Computed values

Q: What does DFT-LDA give for the (11-20) trigonal Cd3HgTe4 surface (P3m1, #156) (d_slab = 6.9 Å)?
A: The calculated smallest valence-to-conduction band gap at the same k-point is 1.701 eV.
Experimentally, Cd0.75Hg0.25Te (alloy, F-43m) has an optical gap of 1.03 eV (film, electrodeposited, annealed at 300 C, optical absorption).

Q: What does PET-OMat-S (machine-learned potential) give for V2IrC (P63/mmc)?
A: The heat of formation is -0.6 eV atom⁻¹.

Task: estimate the DFT-LDA result for cubic Co4InS8 (F-43m, #216).
Answer: density of states N(E) averaged over approximately EF ± 0.4 eV 0.685 states/eV per atom

Task: estimate the HSE12 result for the (100) tetragonal MgGa2GeN4 surface (I-42m, #121) (d_slab = 4.6 Å).
Answer: calculated band gap 0.6 eV

Task: estimate the DFT-LDA result for monoclinic SnPb3Se4 (C2/m, #12) (remark: doubtful: it includes the strain energy of another functional's geometry).
Answer: heat of formation -0.3 eV atom⁻¹

Q: What does HSE give for tetragonal Al5As4Bi (I-4, #82) (remark: doubtful)?
A: The average electron effective mass is 0.31 m_e.

Task: estimate the MACE-MPA-0 (machine-learned potential) result for Bi substituting for As in CdAs2 (I4122) (1 in 16).
Answer: ΔE_sub 0.4 eV

Task: estimate the HSE result for a Ru-on-Co substitution (RuCo) in rhombohedral CoPdGe4 (R-3m, #166) (1 out of 4).
Answer: ΔE_sub -0.5 eV

Q: What does r²SCAN give for the (100) tetragonal TiNb7 surface (I4/mmm, #139) (d_slab = 4.6 Å)?
A: The mean distance to the closest neighbouring atom is 2.661 angstrom, the film thickness (nucleus to nucleus) is 2.208 angstrom and the minimum nearest-neighbour distance is 2.639 angstrom.

Task: estimate the HSE result for the (010) monoclinic Pb5CdS6 surface (C2/m, #12) (d_slab = 12.3 Å).
Answer: surface energy per unit area 0.3 J/m^2

Q: What does PBEsol+DMFT give for the (110) tetragonal CoPdZn2 surface (P4/mmm, #123) (d_slab = 4.1 Å)?
A: The largest screened d-shell local moment in the paramagnetic phase is 1.097 Bohr magnetons, the instantaneous d-shell moment (maximum over sites) is 1.616 Bohr magnetons and the quasiparticle mass enhancement 1/Z is 3.436.

Q: What does HSE give for a Si-on-C substitution (SiC) (next to 2 Nb, 3 Ta and 1 Ti) in triclinic Ta3Nb2TiC6 (P-1, #2) (1 out of 12)?
A: The density of states N(E) averaged over approximately EF ± 0.4 eV is 0.265 states/eV per atom.

Q: What does HSE give for a neutral missing Nb atom (VNb) in double perovskite Ca2AlNbO6 (40-atom supercell, referenced to the pure elements) (remark: doubtful: it includes the strain energy of another functional's geometry)?
A: The E_form is 18.0 eV.

Q: What does BLYP give for Ag7Zn2Ga2 (Imm2) (remark: doubtful: it includes the strain energy of another functional's geometry)?
A: The heat of formation is 0.1 eV atom⁻¹.

Task: estimate the optB86b-vdW result for the (101) alpha-cristobalite GeO2 surface (P4_12_12, #92) (d_slab = 12.3 Å).
Answer: calculated band gap 3.3 eV
In experiments on bulk GeO2 (rutile, P42/mnm), the band gap is 4.6 eV (single crystal, spectroscopic ellipsometry).

Q: What does MS2 give for tetragonal BaSrMgS2I2 (I4mm, #107)?
A: The heat of formation is -2.0 eV atom⁻¹.